* Pd5SiSb (P4/mmm): DFT-r2SCAN (remark: metallic, and in good metals electrons carry most of the heat) bulk over shear modulus 3.20, longitudinal sound speed 4.81 km/s, transverse sound speed 2.26 km/s, mean sound speed 2.54 km/s, Debye temperature 302 K, minimum lattice thermal conductivity 0.83 W/(m K)
* MgRh4Zn2Al (P4/mmm): DFT-r2SCAN permittivity at 633 nm (ε1) -1.6, permittivity at 633 nm (ε2) 13
* GaNi9La2 (Cmmm): DFT-r2SCAN resistivity times mean free path along worst axis 16.4 ×10⁻¹⁶ Ω m², spin polarisation of current 15 %
* Ti4AuGeN2 (P-6m2): DFT-r2SCAN electrons per atom (filled shells, Ge 4p) 2.9, band centre from the Fermi level (filled shells, Ge 4p) -3.75 eV, electrons per atom (filled shells, N 2p) 4.1, band centre from the Fermi level (filled shells, N 2p) -5.75 eV
* BiIr2Hf2Sb (Pm): DFT-r2SCAN electrons per atom (filled shells, Hf 5d) 3.0, band centre from the valence band top (filled shells, Hf 5d) -2.47 eV, electrons per atom (filled shells, Ir 5d) 8.1, band centre from the valence band top (filled shells, Ir 5d) -2.96 eV, electrons per atom (filled shells, Bi 6s) 1.6, band centre from the valence band top (filled shells, Bi 6s) -11.79 eV
* C4H14MnN8O6 (P-1): r²SCAN+rVV10 Curie Weiss temperature -3.9 K
* chalcanthite (CuSO4·5H2O): r²SCAN+U+rVV10 volume 8.3 Å³ per atom; vs experiment: volume 8.55 Å³/atom (295 K, diffraction)
* ScNiF5 (C2/c): DFT-HSE06 calculated least direct gap 6.37 eV
* Rh2NbTa5 (P-4m2): DFT-r2SCAN elastic constant (C11) 467 GPa, elastic constant (C12) 115 GPa, elastic constant (C13) 120 GPa, elastic constant (C33) 463 GPa, elastic constant (C44) 86.4 GPa, elastic constant (C66) 84.9 GPa
* Sn3Zn5Sr2 (Ibam): DFT-r2SCAN interband ε2 (3 eV) 19, interband ε2 (5 eV) 5.1
* RhFeF6 (R-3): r²SCAN+U gap slope with pressure 22.7 meV/GPa, calculated gap slope with log volume -0.90 eV, calculated least direct gap slope with log volume -1.12 eV, log moment slope with log volume 0.03, hydrostatic bulk modulus 39.5 GPa
* PuAc2Rb3Te6 (C2/m): r²SCAN+rVV10 electron effective mass 20.00 electron masses
* MoO5P (P4/n): r²SCAN+U+rVV10 field gradient Vzz (Mo) 20.4 ×10²¹ V/m², field gradient's asymmetry (Mo) 0.00, quadrupole coupling size (Mo) 10.8 MHz, highest NQR line (Mo) 3.25 MHz, field gradient Vzz (P) 0.80 ×10²¹ V/m², field gradient's asymmetry (P) 0.00
* FeTlP3O9 (P1): r²SCAN+U field gradient Vzz (Tl) -10.5 ×10²¹ V/m², field gradient's asymmetry (Tl) 0.12, field gradient Vzz (Fe) 19.5 ×10²¹ V/m², field gradient's asymmetry (Fe) 0.43
* RuRhPt4 (P4/mmm): DFT-r2SCAN resistivity times mean free path along worst axis 15.5 ×10⁻¹⁶ Ω m²
* MgNiCu2 (I4/mmm): DFT-r2SCAN nearest neighbours (Mg–Cu) 2.60 Å, nearest neighbours (Ni–Cu) 2.60 Å
* HfZrZn (Fmmm): DFT-r2SCAN resistivity times mean free path along worst axis 21.7 ×10⁻¹⁶ Ω m²
* Sn2In5Mg5 (C2/m): DFT-r2SCAN plasma frequency 6.87 eV, rms Fermi velocity 10.8 ×10⁵ m/s, resistivity times mean free path 11.9 ×10⁻¹⁶ Ω m², lowest plasma frequency 6.54 eV, highest plasma frequency 7.29 eV, resistivity times mean free path along best axis 10.4 ×10⁻¹⁶ Ω m²
* AuTh3C (Cmcm): DFT-r2SCAN electrons per atom (filled shells, C 2p) 3.0, band centre from the Fermi level (filled shells, C 2p) -2.40 eV
* ZnCo2Ti2 (P4/mbm): DFT-r2SCAN mean spins with what they induce (Co) 0.41 μB
* C12H6N2S3 (P-1): r²SCAN+rVV10 shifted to the HSE06 gap refractive index at long wavelengths 2.02, electronic permittivity 4.09, refractive index at 589 nm 2.16, birefringence at long wavelengths 0.665, birefringence at 589 nm 0.871, onset of direct absorption at 1 per μm 2.70 eV
* Cs2PbCd2Te4 (C2/m): DFT-HSE06 calculated band gap 1.87 eV
* ZnIrCa2 (Amm2): DFT-r2SCAN states at the Fermi level per eV per atom of its element (Ca 3d) 0.24, states at the Fermi level per eV per atom of its element (Ir 5d) 0.39, states at the Fermi level per eV per atom of its element (Zn 3d) 0.008
* Zn3Na2Cl8 (R-3m): DFT-r2SCAN hole mass (in the ab plane) 1.7 m_e, hole mass (along c) 14 m_e
* Zr2ScAs3 (C2/m): DFT-r2SCAN volume 21.0 Å³ per atom
* potassium pentafluoroantimonate (K2SbF5) (Cmcm): DFT-r2SCAN electrons per atom (filled shells, F 2p) 5.7, band centre from the valence band top (filled shells, F 2p) -3.24 eV
* NbPd5P (P4/mmm): DFT-r2SCAN (remark: metallic, and in good metals electrons carry most of the heat) bulk over shear modulus 4.01, longitudinal sound speed 5.00 km/s, transverse sound speed 2.16 km/s, mean sound speed 2.44 km/s, Debye temperature 293 K, minimum lattice thermal conductivity 0.84 W/(m K)
* La2Pd5Ga5 (Pmmm): DFT-r2SCAN electrons per atom (filled shells, Ga 4s) 1.1, band centre from the Fermi level (filled shells, Ga 4s) -6.75 eV, electrons per atom (filled shells, Ga 4p) 2.2, band centre from the Fermi level (filled shells, Ga 4p) -3.19 eV
* SnRhBaGe (P4/nmm): DFT-r2SCAN width of hyperbolic range 0.10 eV, mean interband ε2 from 800 to 2500 nm 18
* InCa2SbAs (P21/m): r²SCAN+rVV10 formation energy -0.96 eV per atom
* GaIr3Zr2 (P63/mmc): DFT-r2SCAN quadrupole coupling size (Ga) 30.7 MHz, highest NQR line (Ga) 15.3 MHz
* HfTi6Bi (Amm2): DFT-r2SCAN electrons per atom (filled shells, Bi 6p) 3.8, band centre from the Fermi level (filled shells, Bi 6p) -3.81 eV